Calculated properties

With r2SCAN+rVV10, we obtain for K5LaBi4Te10 (C2/m) a bulk modulus B of 30 GPa.
With r2SCAN, we obtain for BiNb3O9 (P21/m) a bulk modulus B of 117 GPa.
With r2SCAN+rVV10, we obtain for KNb2AsS2 (P-6m2) a bulk modulus B of 99 GPa.
Calculations on Rb2Sc2HfO6 (P63/mcm) with r2SCAN yield a bulk modulus B of 87 GPa.
Calculations on Li3MgTaO5 (P-1) with PBEsol yield a bulk modulus B of 101 GPa.
With r2SCAN, we obtain for Gd3TiO6 (Ia-3) a bulk modulus B of 146 GPa.
With r2SCAN, we obtain for AlF3 (P-1) a bulk modulus B of 48 GPa. Experiment gives AlF3 (R-3c) a bulk modulus of 53.06 GPa (powder, 295 K, diamond-anvil X-ray diffraction).
With r2SCAN, we obtain for Hf10C9 (P-1) a bulk modulus B of 224 GPa.
Calculations on Ca8Ga2As2Se7 (P-3m1) with r2SCAN+rVV10 yield a bulk modulus B of 56 GPa.
With r2SCAN, we obtain for SrRhAs (P213) a bulk modulus B of 83 GPa.
Calculations on CsNb3O7 (Pnma) with r2SCAN yield a bulk modulus B of 53 GPa.
With r2SCAN, we obtain for V2W2O11 (Amm2) a bulk modulus B of 41 GPa.
Calculations on Sb7Te (R-3m) with r2SCAN+rVV10 yield a bulk modulus B of 38 GPa.
With r2SCAN+U, we obtain for Ca5V3O13 (P-6) a bulk modulus B of 69 GPa.
With r2SCAN, we obtain for BiW2O7 (P2/c) a bulk modulus B of 102 GPa.
Calculations on Ta3Co2Au3 (P4/mmm) with r2SCAN yield a bulk modulus B of 183 GPa.